{"formula": "Fe₃N", "sg": "#20", "lab value": "Fe3N (P6322): bulk modulus 154 GPa (powder, synchrotron X-ray diffraction in a diamond anvil cell)", "xc": "r2SCAN meta-GGA", "B0 [GPa]": 171}
{"formula": "Y₃NiPd", "sg": "#10", "xc": "r2SCAN meta-GGA", "net spin moment [μ_B/atom]": 0.0}